When NbHPo2 (space group R3m) is calculated with HSE06, the calculated bandgap energy is 1.0 eV. We ran HSE06 on Sr2ScRuO6 (space group Fm-3m) and found that its calculated bandgap energy is 1.9 eV. When ordered Sr2CuW0.2Mo0.8O6 (space group C2/m) is calculated with HSE06, the calculated bandgap energy is 3.2 eV. We ran r2SCAN on La2PdRhO6 (space group C2/m) and found that its calculated bandgap energy is 0.4 eV. When V2OF5 (space group Pc) is calculated with HSE06, the calculated bandgap energy is 2.7 eV. When LuMnO3 (space group Pnma) is calculated with HSE06, the calculated bandgap energy is 1.9 eV. In experiments on LuMnO3 (P63cm), the band gap is 1.1 eV (single crystal, onset of optical conductivity). We ran r2SCAN on Ho2UO6 (space group Immm) (remark: 4f levels left out) and found that its calculated bandgap energy is 1.9 eV. We ran HSE06 on C12H8Br2FeN4 (space group Pnnm) and found that its calculated bandgap energy is 2.6 eV.